Computed values

Calculations on KCN (space group Pmmn) with revTPSS, Reuss's bound, as under hydrostatic pressure yield a K0 of 14 GPa. Measurements on KCN (NaCl type, Fm-3m) find a bulk modulus of 14.3 GPa.

Calculations on CeCu2Si2 (space group I4/mmm, No. 139) with revPBE yield a K0 of 107 GPa. Experimentally, it has a bulk modulus of 125 GPa.

Calculations on CoCO3 (space group R-3c) with PBEsol, Reuss's bound at 300 K, on the crystal relaxed again in that yield a K0 of 118 GPa. When CoCO3 (R-3c) is measured, the bulk modulus is 125 GPa (calcite structure, powder, 300 K, high-pressure energy-dispersive XRD).

With BEEF-vdW, we obtain for Tb3Fe5O12 garnet a K0 of 144 GPa.